[GGA-PBEsol] GaBiSbInO6 in R3, at 2 GPa: average volume per atom = 13.0 A^3/atom
[MVS] Ag2AlBS4 in I-4, no. 82: harmonic mean of the directional hole effective masses = 0.944 mₑ
[PET-MAD-S 1.6 (machine-learned potential)] tetragonal SiS2 in I-42d: average lattice thermal conductivity at 300 K = 12.70 W/m-K, in-plane (⊥ c) lattice thermal conductivity at 300 K = 11.43 W/m-K, lattice thermal conductivity in the c direction at 300 K = 15.25 W/m-K, average lattice thermal conductivity of the isotopically pure crystal at 300 K = 12.91 W/m-K
[PET-MAD-S 1.6 (machine-learned potential)] Pb4SeS2Te in C2/m, no. 12: transverse sound velocity vt of the polycrystalline aggregate = 1.744 km/s, Debye temperature from elastic constants = 187.6 K
[GGA-PBEsol] LuTi2Ga4 in I4/mmm: softest optical mode frequency at q = 0 (negative if unstable) = 81.85 cm⁻¹
[PBEsol+D3] Cd3SeTe2 in I-4m2, no. 119: E_f = -0.39 eV atom⁻¹
[GGA-PBEsol] BeZnS2 in Pmn21, no. 31: transverse sound velocity vt of the polycrystalline aggregate = 3.678 km/s, Debye temperature from elastic constants = 478.1 K
[r²SCAN] CdHfN2 in R-3m, no. 166: calculated density = 8.899 g cm⁻³, nearest-neighbor distance averaged over all atoms = 2.076 Å, lattice parameter along the a axis = 3.330 Å, c = 18.59 Å, ⟨d⟩ from the Cd site to its 2 NNs = 2.036 Å
[GGA-PBEsol] Cd2MnS3 in P63mc (remark: not the ground state): maximum local spin moment = 4.244 Bohr magnetons
[r²SCAN] BGaAlP3 in P3m1, no. 156 (remark: doubtful): electron band mass = 0.35 mₑ
[HSE] MoZn6 in Fm-3m, no. 225 (remark: doubtful: it includes the strain energy of another functional's geometry): E_f = -0.02 eV atom⁻¹
[GGA-PBEsol] Sc3TiBi2P2 in P3m1, no. 156: second-order elastic constant C33 = 137.0 GPa, second-order elastic constant C44 = 66.39 GPa, Poisson's ratio (Hill) = 0.342, longitudinal wave velocity of the polycrystalline aggregate = 4.413 km/s, transverse sound velocity vt of the polycrystalline aggregate = 2.163 km/s, Debye temperature from elastic constants = 263.2 K
[PET-OMat-S (machine-learned potential)] B19 WIr in Pmma, no. 51, (001) biaxial strain, ε = -0.8% (remark: without LO-TO splitting): top zone-centre optical mode = 178 cm⁻¹
[HSE] Sc5Co4Ni in P4/mmm, no. 123: average volume per atom = 16.4 A^3/atom
[DD-r2SCANH] SrH2GeO2BrCl in Cm, no. 8: computed Eg (direct) = 5.094 eV
[r²SCAN] SrVO2 in C2/m, no. 12: average volume per atom = 12.9 A^3/atom
[optB88-vdW] InScSeTe2 in R-3m: computed Eg = 0.20 eV
[QSGW] MgCN2 in P63/mmc, +6.75% shear strain between [1-100] and [0001]: computed Eg (direct) = 7.145 eV
[GGA-PBEsol] CrAs2 in P-6m2: bulk modulus = 111 GPa
[r2SCAN+SOC] CuAl2-type Fe2B: magnetic moment = 1.54 μ_B/atom; vs measured: saturation moment per atom = 1.27 μB (CuAl2 type)
[HSE] Al3PAsSb in P3m1, +1.6% biaxial strain in the (11-20) plane: computed Eg = 1.00 eV
[PET-MAD-S 1.6 (machine-learned potential)] In4Al2N5As in P3m1, no. 156: second-order elastic constant C44 = 42.81 GPa, Poisson's ratio (Hill) = 0.331, Vickers hardness predicted by an empirical model = 7.389 GPa, longitudinal wave velocity of the polycrystalline aggregate = 5.761 km/s, transverse sound velocity vt of the polycrystalline aggregate = 2.894 km/s, Debye temperature from elastic constants = 386.8 K
[GGA-PBEsol] Mg4Zn3O7 in I4/mmm, no. 139: second-order elastic constant C33 = 276.4 GPa, second-order elastic constant C44 = 112.1 GPa, Poisson's ratio (Hill) = 0.261, longitudinal wave velocity of the polycrystalline aggregate = 7.747 km/s, transverse sound velocity vt of the polycrystalline aggregate = 4.409 km/s, Debye temperature from elastic constants = 688.3 K
[PET-OMAD-S (machine-learned potential)] CaMoO4 in I41/amd, no. 141: average volume per atom = 14.7 A^3/atom; vs measured: CaMoO4 (I41/a): volume = 12.98 Å³/atom (diffraction)
[r2SCAN+D3(BJ)] MgAg2SnS4 in I-4: average volume per atom = 23.5 A^3/atom
[HSE] Cd2GaPN4 in Pmn21, no. 31: electron band mass = 0.27 mₑ
[SOGGA] W2VB4 in Immm, no. 71: E_f = -0.60 eV atom⁻¹
[HSE] ZnNi2Ga in P4/mmm, no. 123: Debye temperature from elastic constants = 376.1 K
[MS2] CdZnSe2 in I-42d, no. 122 (remark: doubtful: it includes the strain energy of another functional's geometry): E_f = -0.61 eV atom⁻¹
[GGA-PBEsol] VIrGe in F-43m, no. 216: Poisson's ratio (Hill) = 0.350, longitudinal wave velocity of the polycrystalline aggregate = 5.210 km/s, transverse sound velocity vt of the polycrystalline aggregate = 2.501 km/s, Debye temperature from elastic constants = 331.9 K
[GGA-PBEsol] CuAgCdSnS4 in I-4, no. 82: G_VRH = 20.22 GPa, modulus of elasticity (Hill average) = 55.23 GPa, second-order elastic constant C11 = 85.45 GPa, second-order elastic constant C12 = 62.92 GPa, second-order elastic constant C13 = 59.66 GPa, second-order elastic constant C33 = 81.53 GPa
[r²SCAN] KInSi in P-6m2, no. 187: E_f = -0.11 eV atom⁻¹